Simulation summary

compound; symmetry; case; theory; mean lattice thermal conductivity at 300 K by the Boltzmann equation in a learned potential [W/(m K)]; lattice thermal conductivity in its best direction at 300 K by the Boltzmann equation in a learned potential [W/(m K)]; lattice thermal conductivity in its worst direction at 300 K by the Boltzmann equation in a learned potential [W/(m K)]; ratio of the best direction's lattice thermal conductivity to the worst's at 300 K by the Boltzmann equation in a learned potential; mean lattice thermal conductivity with one isotope of each element at 300 K by the Boltzmann equation in a learned potential [W/(m K)]; mean width of the phonons, as a share of their frequency, at 300 K by the Boltzmann equation in a learned potential [%]; observed
rhombohedral Al2CaSi2As2; No. 166; temperature: 300; Boltzmann equation in PET-MAD, on a structure that the potential relaxed and DFT didn't; 17.48; 20.19; 12.07; 1.67; 17.75; 0.60; -
triclinic Be3CuBS5; No. 1; temperature: 300; Boltzmann equation in PET-MAD, on a structure that the potential relaxed and DFT didn't; 16.03; 17.55; 14.86; 1.18; 16.25; 0.84; -
tetragonal lead molybdenum oxide (PbMoO4); No. 88; temperature: 300; Boltzmann equation in PET-MAD, on a structure that the potential relaxed and DFT didn't; 1.34; 1.43; 1.17; 1.22; 1.35; 5.13; thermal conductivity = 1.5 W/(m K) (295 K, quoted from Pinnow et al.)
SrW6Br6Cl8; R-3; temperature: 300; Boltzmann equation in PET-OMat, on a structure that the potential relaxed and DFT didn't; 0.42; 0.43; 0.42; 1.03; 0.42; 4.12; -